DFT results

BaAl4 (I4/mmm), +4.5% biaxial strain in the (001) plane, other dimensions held | RPBE | density of electronic states g(E) within roughly 0.2 eV on either side of the Fermi level 0.327 states/eV per atom | E_strain 29.98 meV atom⁻¹ | mean in-plane normal stress in the tension-positive convention 3.955 GPa
ScNbP2I2 (P2/m) | PBE+D3(BJ) | density of electronic states g(E) within roughly 0.2 eV on either side of the Fermi level 0.368 states/eV per atom
AgAu4Al (P-6m2), on the lattice of AgAu4In | PBE | density of electronic states g(E) within roughly 0.2 eV on either side of the Fermi level 0.315 states/eV per atom
SnSb (P4/mmm), +1.5% uniaxial strain along [110] | PBE+D3(BJ) | density of electronic states g(E) within roughly 0.2 eV on either side of the Fermi level 0.534 states/eV per atom | E_strain 0.183 meV atom⁻¹ | uniaxial stress (tension positive) 0.169 GPa
CsGaOSe (Pmm2) | LDA | density of electronic states g(E) within roughly 0.2 eV on either side of the Fermi level 0.250 states/eV per atom | mean Fermi speed 3.476 10⁵ m/s
MnFePtNi (Pmmm), +2.4% uniaxial strain along [100] | PBE | density of electronic states g(E) within roughly 0.2 eV on either side of the Fermi level 1.126 states/eV per atom | spin polarization near EF -33.48 % | largest single-site spin moment (m_max) 3.299 μB | E_strain 3.337 meV atom⁻¹ | uniaxial stress (tension positive) 3.534 GPa
LiIrGa2 (Fm-3m), -3% biaxial strain in the (001) plane | BLYP | density of electronic states g(E) within roughly 0.2 eV on either side of the Fermi level 0.434 states/eV per atom | mean Fermi speed 7.069 10⁵ m/s | mean in-plane normal stress in the tension-positive convention -1.010 GPa
Ti6IrAu (Pm-3), +1.5% uniaxial strain along [001] | PBEsol | density of electronic states g(E) within roughly 0.2 eV on either side of the Fermi level 1.230 states/eV per atom | E_strain 1.611 meV atom⁻¹ | uniaxial stress (tension positive) 2.684 GPa
BaZrTe6 (Amm2), +3% biaxial strain in the (001) plane, other dimensions held | r²SCAN | density of electronic states g(E) within roughly 0.2 eV on either side of the Fermi level 0.452 states/eV per atom
Ni4Al3Sn (Im-3m) | LDA | density of electronic states g(E) within roughly 0.2 eV on either side of the Fermi level 0.343 states/eV per atom
SiC (P-6m2) | GFN1-xTB (tight binding) | density of electronic states g(E) within roughly 0.2 eV on either side of the Fermi level 0.403 states/eV per atom | mean Fermi speed 5.711 10⁵ m/s | total energy with respect to the P63mc structure 1358 meV atom⁻¹
Pb2FeTaO6 (Pmm2), -1% biaxial strain in the (010) plane | rSCAN (remark: not the ground state) | density of electronic states g(E) within roughly 0.2 eV on either side of the Fermi level 0.109 states/eV per atom | spin polarization near EF -60.62 % | largest single-site spin moment (m_max) 4.062 μB; vs measured: unstrained Pb2FeTaO6 (alloy, R3m): ordered moment 3.08 μB (for Fe, 10 K, neutron powder diffraction)
bct Sn (I4/mmm) | WC | density of electronic states g(E) within roughly 0.2 eV on either side of the Fermi level 0.516 states/eV per atom | mean Fermi speed 15.42 10⁵ m/s
Nb2Mo3 (I4/mmm) | PBEsol | density of electronic states g(E) within roughly 0.2 eV on either side of the Fermi level 0.531 states/eV per atom
RbAgF3 (I4/mcm), on the lattice of CsAgF3 | PBE | density of electronic states g(E) within roughly 0.2 eV on either side of the Fermi level 0.227 states/eV per atom
NbNBr (P3m1) | PBE+D3(BJ) | density of electronic states g(E) within roughly 0.2 eV on either side of the Fermi level 1.088 states/eV per atom
Pb2MnVO6 (Pmm2) | RPBE | density of electronic states g(E) within roughly 0.2 eV on either side of the Fermi level 0.204 states/eV per atom | spin polarization near EF 13.35 % | largest single-site spin moment (m_max) 3.309 μB
MgCAg3 (Pm-3m) | PBE | density of electronic states g(E) within roughly 0.2 eV on either side of the Fermi level 0.187 states/eV per atom
MoZrN2 (P-6m2) | LDA | density of electronic states g(E) within roughly 0.2 eV on either side of the Fermi level 0.536 states/eV per atom
MgTl2N2 (R-3m) | TPSS (remark: doubtful) | density of electronic states g(E) within roughly 0.2 eV on either side of the Fermi level 0.033 states/eV per atom
NiFe2 (Fm-3m) | PBE | density of electronic states g(E) within roughly 0.2 eV on either side of the Fermi level 1.123 states/eV per atom | mean Fermi speed 2.577 10⁵ m/s | spin polarization near EF -74.42 % | largest single-site spin moment (m_max) 2.792 μB
HfWTiN3 (Imm2) | vdW-DF-C09 | density of electronic states g(E) within roughly 0.2 eV on either side of the Fermi level 0.393 states/eV per atom
Co2PtNi (R3m) | PBEsol | density of electronic states g(E) within roughly 0.2 eV on either side of the Fermi level 1.059 states/eV per atom | mean Fermi speed 3.250 10⁵ m/s | spin polarization near EF -67.52 % | largest single-site spin moment (m_max) 1.730 μB
Pt2Bi (P4/nmm), -1% biaxial strain in the (100) plane | r2SCAN+rVV10 | density of electronic states g(E) within roughly 0.2 eV on either side of the Fermi level 0.451 states/eV per atom
MoWN2 (P-3m1) | PW91 | density of electronic states g(E) within roughly 0.2 eV on either side of the Fermi level 0.451 states/eV per atom | mean Fermi speed 7.180 10⁵ m/s
RuPdZn2 (Pmm2), +1% biaxial strain in the (010) plane, other dimensions held | LDA | density of electronic states g(E) within roughly 0.2 eV on either side of the Fermi level 0.733 states/eV per atom | mean Fermi speed 3.560 10⁵ m/s | E_strain 3.186 meV atom⁻¹ | mean in-plane normal stress in the tension-positive convention 4.016 GPa
FeSe, sheet, +3% biaxial strain in its plane | r²SCAN (remark: doubtful) | density of electronic states g(E) within roughly 0.2 eV on either side of the Fermi level 0.564 states/eV per atom
Pr2CN2O2 (P-3m1) | PBEsol | density of electronic states g(E) within roughly 0.2 eV on either side of the Fermi level 1.701 states/eV per atom | spin polarization near EF 100 % | largest single-site spin moment (m_max) 1.873 μB
Li2Mg (Fd-3m) | LDA | density of electronic states g(E) within roughly 0.2 eV on either side of the Fermi level 0.540 states/eV per atom
SnReSTe3 (P3m1), at 2 GPa | r2SCAN+rVV10 | density of electronic states g(E) within roughly 0.2 eV on either side of the Fermi level 0.566 states/eV per atom
MgPbF6 (P4/mmm) | r²SCAN | density of electronic states g(E) within roughly 0.2 eV on either side of the Fermi level 0.306 states/eV per atom
Pt2Si (P-62m) | WC | density of electronic states g(E) within roughly 0.2 eV on either side of the Fermi level 0.198 states/eV per atom